SrIr2Ge2 in I4/mmm was studied in optB88-vdW, where its density of states within about 0.4 eV of the Fermi energy equals 0.283 states/eV per atom.

Neutral V_Pd (5-fold site) in Pd2CaGeSi in P4/nmm (30-atom supercell, elemental reference states) was studied in PET-OMat-S (machine-learned potential), where its defect formation energy equals 1.61 eV.

Within DFT-r2SCAN, KNaTaNbO6 in Pmmm is found to have a formation energy of -2.86 eV per atom.

Within DFT-HSE06, Se_O (site 1 of 2) in YbK2CsP2O8 in P-3m1 (substituted fraction x = 1/16) (remark: 4f levels left out) is found to have a calculated largest eigenvalue gap in the neighborhood of the Fermi level of 5.006 eV and a calculated ε(lowest unoccupied) − ε(highest occupied) of 5.006 eV.

Within DFT-PBEsol, Re substituting for Zn in ilmenite-type ZnSnO3 in R-3 (1 in 8) is found to have a calculated largest eigenvalue gap in the neighborhood of the Fermi level of 1.025 eV and a calculated ε(lowest unoccupied) − ε(highest occupied) of 0.255 eV. Experiment gives undoped ZnSnO3 (R-3) a band gap of 3.7 eV (powder, optical absorption).

P substituting for Se in CoSe in P-3m1 (1 in 18) was studied in DFT (LDA), where its density of states within about 0.4 eV of the Fermi energy equals 0.934 states/eV per atom.

Ca3Ga3Si2TaO14 in P321 was studied in DD-r2SCANH, where its calculated largest eigenvalue gap in the neighborhood of the Fermi level equals 7.555 eV and its calculated ε(lowest unoccupied) − ε(highest occupied) equals 7.555 eV.

Within HISS, neutral V_S (4-fold site) in a sheet of Sn2S3 (30-atom simulation cell) is found to have a calculated largest eigenvalue gap in the neighborhood of the Fermi level of 1.293 eV and a calculated ε(lowest unoccupied) − ε(highest occupied) of 1.293 eV.